| compound | space group | method | computed band gap [eV] | expt. |
|---|---|---|---|---|
| NaP$_{2}$N$_{4}$H | P1 | HSE | 6.24 | - |
| AcPdBi | F$\bar{4}$3m | r²SCAN | 0.00 | - |
| lead(II) fluoride (PbF$_{2}$) | P6$_{3}$mc | HSE | 5.46 | PbF2 (Fm-3m): band gap 5.84 eV (298 K, reflectance) |
| Zr6CdZn | P4/mmm | GGA-PBEsol | 0.00 | - |